DFT results

[r²SCAN+rVV10] W2MoGeC4 (P3m1), (11-20) biaxial strain, ε = +0.5%: calculated band gap = 0.00 eV
[OFR2] SrHfPt2 (Cmmm): calculated band gap = 0.00 eV
[rVV10] Ti3O4 (I4/mmm): calculated band gap = 0.00 eV
[HSE06] HgZnSe2 (I-42d), in the unit cell of CdZnSe2: calculated band gap = 0.96 eV
[GW (G0W0 from PBE)] CsRbHCl (R3m): calculated band gap = 5.47 eV
[r2SCAN] Ba3SrC8 (C2), +3.6% shear strain between [100] and [010]: calculated band gap = 2.50 eV
[PBEsol] ScZrN (P-6m2), +1.5% equibiaxial strain in (11-20), other strain components zero: calculated band gap = 0.00 eV
[HSE06+D3(BJ)] berndtite (tin(IV) sulfide) (P-3m1), -4.5% equibiaxial strain in (0001), other strain components zero: calculated band gap = 2.18 eV [measured: unstrained SnS2 (2H polytype, hexagonal layered, P-3m1): band gap 2.25 eV (single crystal, 300 K, FTIR optical absorption)]
[HSE06] Li3ClI2 (Imm2), (001) biaxial strain, ε = +1.5%: calculated band gap = 5.23 eV
[HSE03+SOC] Ta9Sn2Pb (C2/m): calculated band gap = 0.00 eV
[OFR2] LiAg3 (Pm-3m), on the lattice of PtAg3: calculated band gap = 0.00 eV
[PBEsol] Hf6PtAl2 (P-62m), at 4 GPa: calculated band gap = 0.00 eV
[HSE06] HfMo3C2N2 (P-3m1), in the unit cell of NbMo3C2N2: calculated band gap = 0.00 eV
[HSE06+D3(BJ)] germanium monophosphide (GeP) (R3m) (remark: doubtful): calculated band gap = 0.38 eV [measured: GeP (C2/m): band gap 0.9 eV]
[PBEsol] ZrVC (P21/m), in the unit cell of NbVC: calculated band gap = 0.00 eV
[HSE06] LaNiCuGa (R3m), +1.5% uniaxial strain along [1-100]: calculated band gap = 0.00 eV
[evGW0@r²SCAN] GaAlIn3BAs6 (Cm): calculated band gap = 0.65 eV
[HSE06] V4FeW3 (Im-3m), +5.4% shear, axes [110] and [001]: calculated band gap = 0.00 eV
[HISS] Zn4TaNbN6 (C2): calculated band gap = 3.27 eV
[HSE06] anatase titania (I41/amd), (100) biaxial strain, ε = -1%: calculated band gap = 3.60 eV [measured: unstrained TiO2 (anatase, I41/amd): band gap 3.2 eV (bulk value)]
[GW (G0W0 from PBE)] KAgZn3O4 (Cm): calculated band gap = 1.19 eV
[evGW@r²SCAN] In7AlP8 (F-43m): calculated band gap = 1.72 eV
[HSE06] Ba2Cu (P-3m1): calculated band gap = 0.00 eV
[r2SCAN] Ti3InN (Pm-3m), (001) biaxial strain, ε = -1%: calculated band gap = 0.00 eV